DFT results

europium tungsten oxide (EuWO4) (I4_1/a) was studied in DFT (r2SCAN), where its enthalpy of formation equals -2.9 eV/atom.
Within PBE+D3, intermetallic Rh2VSn (I4/mmm) is found to have an enthalpy of formation of -0.4 eV/atom.
half-Heusler LiZnN was studied in rev-vdW-DF2, where its enthalpy of formation equals -0.4 eV/atom. As measured, it has a formation enthalpy of -137 kJ/mol, or -0.475 eV/atom (powder, high-temperature oxide melt drop solution calorimetry).
Zn2GeO4 (R-3) was studied in revTPSS, where its enthalpy of formation equals -1.5 eV/atom.
Within vdW-DF3-opt2, t-Na3PS4 is found to have an enthalpy of formation of -0.9 eV/atom.
γ-Ge3N4 (Fd-3m) was studied in vdW-DF2, where its enthalpy of formation equals 0.3 eV/atom. As measured, Ge3N4 (phase not stated) has a formation enthalpy of -61.9 kJ/mol, or -0.0917 eV/atom (298 K).
Within BLYP, Zr2InC MAX phase is found to have an enthalpy of formation of -0.7 eV/atom.
MnAl2O4 spinel (Fd-3m) was studied in optB88-vdW, where its enthalpy of formation equals -2.9 eV/atom. Experimentally, it has a formation enthalpy of -2100 kJ/mol (298 K, thermochemical tables).
hexagonal CuSe was studied in HSE06+D3, where its enthalpy of formation equals -0.1 eV/atom. When it is measured, the formation enthalpy is -39.5 kJ/mol (α, 298.15 K, direct synthesis calorimetry).
Within PET-OMat (a learned potential that was trained on PBE), at its own relaxed structure and not DFT's, alpha-P4S3 is found to have an enthalpy of formation of -0.1 eV/atom. When it is measured, the formation enthalpy is -224.6 kJ/mol (298 K).
Within DFT (PBEsol), potassium copper gallium selenide (K2CuGa3Se6) (C2/c) is found to have an enthalpy of formation of -0.8 eV/atom.
omeiite (OsAs2) was studied in DFT (r2SCAN), where its enthalpy of formation equals -0.3 eV/atom.
Within optB88-vdW, 3C-GaP is found to have an enthalpy of formation of -0.4 eV/atom. Experimentally, it has a formation enthalpy of -102.5 kJ/mol (cubic, 298 K).
cesium indium telluride (CsInTe2) (C2/c) was studied in HSEsol, where its enthalpy of formation equals -0.9 eV/atom.
Within PBE+D3, sodium oxide (Na2O) (Fm-3m) is found to have an enthalpy of formation of -1.3 eV/atom. In the lab, it shows a formation enthalpy of -1.44 eV/atom (anti-fluorite, 298 K).
Within revPBE+D3, CaTaO2N (Pmc2_1) is found to have an enthalpy of formation of -2.4 eV/atom.